DFT results

With LDA, we obtain for C8H7BrO2 [P-1] a theoretical smallest valence-to-conduction band gap at the same k-point of 2.286 eV.

Calculations on ZnHg2MgTe4 [R3m] (R3m ordered phase, 10% dissimilar pairs) with mBEEF (remark: doubtful: the gap is so narrow that the bands may be crossed or inverted) yield a theoretical band-gap energy of 0.05 eV.

With r²SCAN, we obtain for SnMgAg2S4 [Ama2] an electron effective mass of 0.18 m_e.

Calculations on C20H14N2 [P-1] (at 1 GPa) with HSE06+D3 yield an electron effective mass of 2.72 m_e.

With HLE17, we obtain for VAg2PO6 [C2/m] (+2% equibiaxial strain in (100)) a theoretical smallest valence-to-conduction band gap at the same k-point of 2.079 eV.

With GGA-PBEsol, we obtain for ordered NaBr0.5I0.5 [Imma] a θD^el of 184.0 K.

Calculations on ZnPbSeTe [P3m1] (with the lattice vectors of PbCdSeTe) with HSE06@PBE yield a theoretical smallest valence-to-conduction band gap at the same k-point of 1.367 eV.

Calculations on NiPt6Co2Fe3 [Amm2] with PBEsol+DMFT yield a highest long-lived on-site d-electron moment in the paramagnetic (PM) phase of 2.649 μB and a maximum short-time (τ = 0) d-shell moment of 2.864 μB.

With AM05, we obtain for Sn4CuAuCo2 [P-3m1] a mean density of states in a window of roughly ±0.2 eV centred on EF of 0.601 states/eV per atom.

Calculations on caesium hexachlorotantalate [R-3] with PET-MAD-S 1.6 (machine-learned potential) yield a lowest optical-branch frequency at the BZ center (negative for an imaginary mode) of 18.36 1/cm.

Calculations on Zn8Se5STe2 [F222] with r²SCAN yield a mean density of states in a window of roughly ±0.4 eV centred on EF of 0.261 states/eV per atom.

With LDA, we obtain for C10H15N3O8 [P1] an electron effective mass of 4.07 m_e.

With WC, we obtain for BaSiO3 [R-3m] a theoretical smallest valence-to-conduction band gap at the same k-point of 3.823 eV.

Calculations on barium metastannate [R-3] with rSCAN yield a theoretical band-gap energy of 3.48 eV. When BaSnO3 (cubic perovskite, Pm-3m) is measured, the band gap is 2.95 eV (single crystal, optical transmission).

Calculations on hafnium(IV) sulfide [P4_2/nmc] with GGA-PBEsol yield a volume of 19.8 Å3/atom.

With GGA-PBEsol, we obtain for GaInPd2ScLa [Cm] (remark: doubtful: the average over energy may be far from the value at the Fermi level itself, and can even change the other way) a mean density of states in a window of roughly ±0.4 eV centred on EF of 0.686 states/eV per atom.

Calculations on ScAl2SiNO [R-3m] with TASK yield a mean density of states in a window of roughly ±0.4 eV centred on EF of 0.457 states/eV per atom.

With r²SCAN, we obtain for Mo4ZrHfO16 [Pm] (+1.6% equibiaxial strain in (001)) a volume of 18.3 Å3/atom.

With HSE, we obtain for OsS2Br12 [C2/m] a max. atomic spin moment ms of 1.446 μB.

With r2SCAN+rVV10, we obtain for Ga5N4Sb [R3m] (-0.5% equibiaxial strain in (0001)) a mean density of states in a window of roughly ±0.2 eV centred on EF of 0.124 states/eV per atom, a total energy per atom referenced to zero strain of 0.842 meV/atom and an average in-plane stress (tensile positive) of -1.740 GPa.

Calculations on Au9MnTa2 [P4/mmm] with r²SCAN (remark: doubtful) yield a B0 of 157 GPa.

With HSE, we obtain for InLaS2 [R-3m] (at a pressure of 1.5 GPa) a theoretical band-gap energy of 1.96 eV.

Calculations on Al2Na2SeS3 [C2] with PBEsol+D3 yield a volume of 21.9 Å3/atom.

With SevenNet-0 (machine-learned potential), we obtain for CuAg3S2 [I4_1/a] (-1.6% equibiaxial strain in (001)) a total energy per atom referenced to zero strain of 1.114 meV/atom and an average in-plane stress (tensile positive) of -0.523 GPa.